- tetragonal SrWO₄: r2SCAN+U low-frequency dielectric constant 9; vs experiment: static permittivity = 8.6 (powder, microwave permittivity measurement)
- CaHfN₂ (No. 166): r2SCAN meta-GGA low-frequency dielectric constant 63